Ag3Al (C2/c, No. 15); r²SCAN+D4; density of states within about 0.4 eV of the Fermi level: 0.273 states/eV per atom
Sr2Au4ZnGe3 (P-4m2, No. 115), neutral gold monovacancy (V_Au) (site 2 of 3), pure-element reservoirs, 30-atom supercell; MACE-MPA-0 (machine-learned potential); formation energy: 0.96 eV
Ti5Te4 (I4/m, No. 87), chromium dopant on a titanium site (Cr_Ti) (12-fold site), 1 in every 15 substituted; DFT-PBEsol; density of states within about 0.4 eV of the Fermi level: 0.776 states/eV per atom
SrLaCo (Cmcm, No. 63); SevenNet-0 (machine-learned potential) (remark: doubtful: it relaxed to a cell whose proportions differ from the given one's by over 8%); volume: 33.6 Å³/atom
Ir2AuZn3 (C2/m, No. 12); r²SCAN+SOC; density of states within about 0.4 eV of the Fermi level: 0.225 states/eV per atom
PtCu2Al (C2/m, No. 12); DFT-PBEsol; density of states within about 0.4 eV of the Fermi level: 0.310 states/eV per atom
WFePt2 (110) surface (P4/mmm, No. 123), 7.7-Å-thick slab; DFT-HSE06; magnetic moment: 0.88 μB/atom
AgZnGa (I4mm, No. 107), aluminum dopant on a zinc site (Al_Zn), 1 in every 9 substituted; r²SCAN+SOC; density of states within about 0.4 eV of the Fermi level: 0.236 states/eV per atom
Sn2Ge5Si (Pm, No. 6); SOGGA; density of states within about 0.4 eV of the Fermi level: 0.090 states/eV per atom
In6Al2N4As3P (Cm, No. 8); DFT-PBEsol; density of states within about 0.4 eV of the Fermi level: 0.086 states/eV per atom; energy of mixing from In3AlN2As2 and In3AlN2P2 in the Pm structure: 1.101 meV/atom
V3WAl2C2 (P3m1, No. 156), neutral antisite tungsten on the aluminum sublattice (W_Al) (next to 6 Al and 6 V), simulation box of 32 atoms; DFT-r2SCAN; density of states within about 0.4 eV of the Fermi level: 0.554 states/eV per atom
BaGa4O7 (Pmn21, No. 31), cadmium dopant on a gallium site (Cd_Ga) (site 1 of 2), 1 in every 16 substituted; TM (remark: doubtful: it includes the strain energy of another functional's geometry); substitution energy: 4.47 eV
V2Pd (100) surface (P4/nmm, No. 129), 5.9-Å-thick slab; r²SCAN+D3(BJ) (remark: doubtful: it includes the strain energy of another functional's geometry); surface energy: 2.70 J/m2
TaNbMo2 (P4/mmm, No. 123); optB88-vdW; density of states within about 0.2 eV of the Fermi level: 0.605 states/eV per atom; mean Fermi velocity: 7.356 10⁵ m/s
YRh2As2 (P4/nmm, No. 129), neutral yttrium monovacancy (V_Y), pure-element reservoirs, 30-atom supercell; DFT-HSE06 (remark: doubtful: it includes the strain energy of another functional's geometry); formation energy: 4.41 eV
MgHgBeS3 (P3m1); DFT-PBEsol; formation energy: -0.77 eV/atom
CaCr2O6 (C2/m), Sc substituting for Ca, 1 in 4; DFT-HSE06; calculated widest gap near the Fermi level: 1.115 eV; calculated gap between filled and empty levels: 0.000 eV; net spin moment of the cell: 9 μB; largest spin moment on one atom: 1.592 μB
SrCaGe2N2 (P21/m); HSEsol; calculated band gap: 0.00 eV
Ti2WSi2, (101) film, about 11 Å thick (on the ordered crystal's own axes); SOGGA; work function: 3.99 eV
Lu2ZnO4 (C2/m, No. 12), magnesium dopant on a lutetium site (Mg_Lu) (site 2 of 2), 1 in every 8 substituted; DFT-r2SCAN; net spin moment of the cell: 0.958 μB; largest spin moment on one atom: 0.174 μB
InAu2Bi (Pmmn, No. 59), neutral indium monovacancy (V_In), simulation box of 32 atoms; DFT-HSE06; density of states within about 0.4 eV of the Fermi level: 0.342 states/eV per atom
CdIn2O4 (I41/amd, No. 141), vanadium dopant on a cadmium site, 1 in every 4 substituted; optPBE-vdW (remark: doubtful: the moment doesn't fit the electron count, so bands are partly filled on this k-mesh); net spin moment of the cell: 2.11 μB; largest spin moment on one atom: 1.824 μB
Cu2MnGeS4 (Pmn21, No. 31); DFT (LDA); largest spin moment on one atom: 3.995 μB [lab value: ordered moment = 4.3 μB (for Mn, neutron diffraction)]
ZrSnO4 (001) surface (C2/c, No. 15), 7.6-Å-thick slab; DFT-HSE06; ionization potential: 7.42 eV